Computed values

Task: estimate the HSE06 result for CdZn25OS25 (space group R3, no. 146).
Answer: volume 20 Å³ per atom

Q: What does r²SCAN give for langbeinite-type Cs2Mg2Mo3O12?
A: The volume is 17 Å³ per atom.

Task: estimate the r²SCAN result for BaNiP (space group Cmce).
Answer: volume 22 Å³ per atom

Task: estimate the r²SCAN+rVV10 result for AcOBr (space group P4/nmm, no. 129).
Answer: volume 23 Å³ per atom
Measurements on it find a volume of 22.62 Å³/atom (diffraction).

Task: estimate the r²SCAN result for KBaBN2 (space group Cmcm, no. 63).
Answer: volume 19 Å³ per atom

Q: What does r²SCAN give for KCu5S3 (space group Pmma, no. 51)?
A: The volume is 18 Å³ per atom.

Task: estimate the r²SCAN result for CaLa2Se4 (space group I-42d).
Answer: volume 27 Å³ per atom

Q: What does r²SCAN give for NiRhSb2Te2 (space group P21, no. 4)?
A: The volume is 22 Å³ per atom.

Task: estimate the r²SCAN result for Gd3Y2Pt2Pb (space group C2/m).
Answer: volume 26 Å³ per atom

Task: estimate the r²SCAN result for BaRh4Ge3 (space group P4/mmm, no. 123).
Answer: volume 19 Å³ per atom

Task: estimate the r²SCAN+rVV10 result for Li3(TeO3)(OH) (space group P21/m).
Answer: volume 11 Å³ per atom
In experiments on it, the volume is 11.85 Å³/atom (293 K, diffraction).

Task: estimate the r²SCAN+U result for Na3FeO4 (space group C2/m, no. 12).
Answer: volume 11 Å³ per atom

Task: estimate the r²SCAN result for RbLaPt4 (space group R-3m, no. 166).
Answer: volume 21 Å³ per atom

Task: estimate the r²SCAN result for Zn3S2Cl2 (space group Pmmm, no. 47).
Answer: volume 23 Å³ per atom

Task: estimate the r²SCAN+rVV10 result for Li3Sc4Po8 (space group P-3m1, no. 164).
Answer: volume 29 Å³ per atom

Q: What does HSE06+D3 give for Tl3OBr (space group P63/mmc, no. 194)?
A: The volume is 26 Å³ per atom.